First-principles data

Calculations on the (100) face of monoclinic chromium diphosphide (CrP2) in C2/m (17.6 Å film) with DFT (r2SCAN) yield a work function of 4.7 eV.
With r²SCANh, we obtain for monoclinic ordered GeS0.4Se0.4Te0.2 in Cm a calculated widest gap near the Fermi level of 0.574 eV and a calculated gap between filled and empty levels of 0.574 eV.
With N12, we obtain for the (010) monoclinic CsBC2F8 surface in P21/m (11.3 Å film) a calculated smallest direct gap of 6.215 eV.
With HISS, we obtain for a neutral F monovacancy in isokite (CaMgPO4F) (32-atom cell) a calculated widest gap near the Fermi level of 4.654 eV, a calculated gap between filled and empty levels of 2.502 eV, a net spin moment of the cell of 1 μB and a largest spin moment on one atom of 0.047 μB.
Calculations on the (110) tetragonal TaCu2Zn3 surface in P4/mmm (4.0 Å film) with r²SCAN+SOC (remark: doubtful) yield a density of states within about 0.2 eV of the Fermi level of 0.436 states/eV per atom.
Calculations on a W-on-Nb substitution in rhombohedral Nb2Cr3Fe in R-3m (1 in 8) with PBEsol+DMFT yield a largest lasting moment of a d shell in the paramagnet of 0.810 μB and a largest instantaneous moment of a d shell of 2.018 μB.
With DFT (PBEsol), we obtain for a neutral Ni monovacancy (next to 8 Al, 2 Co and 4 Rh) in triclinic Rh3CoNi3Al7 in P1 (28-atom cell, from the pure elements) a defect formation energy of 1.0 eV.
With BEEF-vdW, we obtain for hexagonal GdPdSn in P-62m (remark: doubtful: it includes the strain energy of another functional's geometry) an energy of formation of -0.9 eV per atom.
With hybrid DFT (HSE06), we obtain for a neutral Sb monovacancy (site 2 of 2) in monoclinic Cs4Sb2O5 in Cm (44-atom cell) (remark: doubtful) a calculated widest gap near the Fermi level of 1.643 eV.
Calculations on monoclinic LiSc2RuO6 in P21/c with DFT (r2SCAN) (remark: not the ground state) yield a largest spin moment on one atom of 1.753 μB.
With DFT (PBEsol), we obtain for the (11-20) rhombohedral Y2Ga2Se surface in R-3m (8.2 Å film) a density of states within about 0.2 eV of the Fermi level of 0.528 states/eV per atom.
With DFT (r2SCAN), we obtain for a Pb-on-Al substitution in cubic RuFeAl2 in Fm-3m (1 in 16) (remark: doubtful: the cells may be in different spin or electronic states, so their differences needn't come from the stated change) a density of states within about 0.4 eV of the Fermi level of 0.547 states/eV per atom, a spin polarisation near the Fermi level of -58.55 %, a net spin moment of the cell of 11.77 μB and a largest spin moment on one atom of 1.811 μB.
With DFT (PBEsol), we obtain for a neutral Ga-on-N antisite defect (site 2 of 7) in monoclinic Ga6AlN7 in Cm (28-atom cell, from the pure elements) a defect formation energy of 6.7 eV.
Calculations on monoclinic FeCoPd4Ni10 in C2/m with hybrid DFT (HSE06) (remark: doubtful: it includes the strain energy of another functional's geometry) yield an energy of mixing from CoPd2Ni5 and FePd2Ni5 in the Immm structure of 2.246 meV/atom.
Calculations on orthorhombic Sc2ZrNiAu2Al3 in Amm2 with hybrid DFT (HSE06) yield a calculated band gap of 0.0 eV.
With hybrid DFT (HSE06), we obtain for a Ga-on-Co substitution (site 2 of 2) in orthorhombic dicobalt silicide (Co2Si) in Pnma (1 in 16) (remark: doubtful: the cell isn't fully relaxed) a density of states within about 0.4 eV of the Fermi level of 0.204 states/eV per atom, a spin polarisation near the Fermi level of 10.57 %, a net spin moment of the cell of 14.94 μB and a largest spin moment on one atom of 1.567 μB.
Calculations on monoclinic LaAlGeO5 in C2/c with hybrid DFT (HSE06) yield a calculated widest gap near the Fermi level of 5.491 eV and a calculated gap between filled and empty levels of 5.491 eV.
Calculations on a neutral Y interstitial in BaYB12 in P4/mmm (28-atom cell) with DFT (r2SCAN) yield a density of states within about 0.4 eV of the Fermi level of 0.141 states/eV per atom.
With r²SCAN-L, we obtain for a Hf-on-Cr substitution in L12-ordered CrPt3 (1 in 8) a density of states within about 0.4 eV of the Fermi level of 1.041 states/eV per atom, a spin polarisation near the Fermi level of 50.98 %, a net spin moment of the cell of 19.97 μB and a largest spin moment on one atom of 2.982 μB.
With r²SCAN+D3(BJ), we obtain for a Ca-on-Cu substitution in orthorhombic copper(II) metasilicate (CuSiO3) in Pmma (1 in 8) (remark: not the ground state) a calculated widest gap near the Fermi level of 1.510 eV and a calculated gap between filled and empty levels of 1.402 eV. In the lab, undoped CuSiO3 (dehydrated dioptase, R-3) shows a band gap of 3.52 eV (powder, 300 K, UV-VIS reflectance).
With hybrid DFT (HSE06), we obtain for a P-on-O substitution (site 1 of 3) in monoclinic WAlO4 in C2/m (12.5% P) a calculated gap between filled and empty levels of 0.862 eV, a net spin moment of the cell of 1 μB and a largest spin moment on one atom of 0.196 μB.
Calculations on W3GeSi5 in I4mm with PET-MAD-S 1.6 (machine-learned potential) (remark: without LO-TO splitting) yield a top optical phonon of 446 cm⁻¹.
Calculations on the (110) tetragonal NaCuC2 surface in P4/mmm (10.5 Å film) with hybrid DFT (HSE06) yield an electron affinity of 3.4 eV.
With rVV10, we obtain for W substituting for Mo in V2MoSe6 in P-1 (1 in 4) a substitution energy of 0.4 eV.
With PBEsol+SOC, we obtain for a (0001) film of Fe2Co3 (about 8 Å thick ({111} on the underlying cubic axes), with Pd for the outermost Co) a density of states within about 0.2 eV of the Fermi level of 0.859 states/eV per atom, a largest spin moment on one atom of 2.854 μB and a largest orbital moment on one atom, in size of 0.065 μB.
Calculations on neutral H at an interstitial site in orthorhombic ordered In0.125Ga0.25Al0.625N in C222 (32-atom cell, from the pure elements) with PBEsol+D3(BJ) (remark: doubtful: it includes the strain energy of another functional's geometry) yield a defect formation energy of 2.3 eV.
Calculations on a neutral Y vacancy (next to 1 Ag, 12 Ni and 3 Y) in Y3Ni8Ag in Cm (36-atom cell) with DFT (r2SCAN) yield a mean outward shift of the defect site's first shell of neighbours of -0.071 Å and a largest shift of a host atom of 0.613 Å.
With DFT (r2SCAN), we obtain for a neutral Zn monovacancy (site 2 of 2) in hexagonal TiVZn6 in P-6m2 (24-atom cell) a density of states within about 0.4 eV of the Fermi level of 0.585 states/eV per atom, a spin polarisation near the Fermi level of 17.33 %, a net spin moment of the cell of 5.762 μB and a largest spin moment on one atom of 2.256 μB.
Calculations on a Sn-on-In substitution in tetragonal MnRh2In in P4/mmm (under -1% of biaxial strain in the (001) plane, 1 in 8) with DFT (PBEsol) yield a density of states within about 0.4 eV of the Fermi level of 0.590 states/eV per atom, a spin polarisation near the Fermi level of 61.58 %, a net spin moment of the cell of 34.82 μB and a largest spin moment on one atom of 3.623 μB.
With DFT (PBEsol), we obtain for hexagonal plutonium(III) bromide (PuBr3) in P63/m a largest spin moment on one atom of 5.053 μB.
With vdW-DF2, we obtain for a neutral Fe monovacancy (site 1 of 5) in orthorhombic Fe7Co in Pmmm (32-atom cell, Co-rich) (remark: doubtful: it includes the strain energy of another functional's geometry) a defect formation energy of 1.7 eV.
Calculations on an atomically thin sheet of rhombohedral Ge6SnSe8 in R-3 (1 layer) with DFT (r2SCAN) yield an electron affinity of 4.7 eV.